[HSE06] ordered InP0.5As0.5 (space group P1, #1): calculated band gap = 0.87 eV
[HSE06@PBE] 1T-SnSe2 (space group P-3m1), sheet, 2 layers: calculated band gap = 1.25 eV; vs experimental value: bulk SnSe2 (CdI2 type, P-3m1): band gap = 0.97 eV (single crystal, 300 K, indirect, forbidden transitions, optical absorption edge)
[TPSS] zinc-blende indium antimonide (space group F-43m, #216): calculated band gap = 0.00 eV; vs experimental value: band gap = 0.17 eV (zinc blende, 300 K, FTIR transmittance)
[PBE] 9R-ZnS (space group R3m), (11-20) surface, 7.5 Å film: calculated band gap = 2.81 eV; vs experimental value: bulk ZnS (phase not stated): band gap = 3.7 eV (bulk)
[PBE] ZrO2 (space group P42/nmc): calculated band gap = 4.06 eV; vs experimental value: band gap = 5.8 eV (tetragonal)
[LDA] Cd10Se8TeS (space group C222, #21): calculated band gap = 0.23 eV
[r2SCAN+D4] Bi2Se3 (space group C2/m): calculated band gap = 0.43 eV; vs experimental value: Bi2Se3 (tetradymite, R-3m): band gap = 0.27 eV (298 K)
[r2SCAN+D3(BJ)] ReMo2S3Se3 (space group Cm, #8), 2D sheet, thickness of 2 layers: calculated band gap = 0.00 eV
[HSE06@PBE] Zr2GeSiO8 (space group I-4, #82): calculated band gap = 6.03 eV
[HSE06@PBE] B2CSe (space group R3m, #160), 2D sheet, thickness of 2 layers: calculated band gap = 1.29 eV
[AM05] CoGe (cobalt monogermanide) (space group Pm-3m, #221): calculated band gap = 0.00 eV; vs experimental value: CoGe (P213): band gap = 0 eV (metallic, no gap)
[LDA] TaYBr2Cl6 (space group P1, #1): calculated band gap = 1.44 eV
[PBEsol+SOC] B3 magnesium telluride: calculated band gap = 1.96 eV; vs experimental value: band gap = 3.4 eV (zincblende, direct, low temperature)
[PBEsol] GaAl3P2As2 (space group Pm, #6): calculated band gap = 1.40 eV
[PBE] GaInPAs (space group R3m, #160), (11-20) slab, d_slab = 4.1 Å: calculated band gap = 1.71 eV
[PBEsol] perovskite potassium nickel trifluoride (space group Pm-3m, #221): calculated band gap = 0.42 eV; vs experimental value: band gap = 6.2 eV (cubic perovskite, approximate value)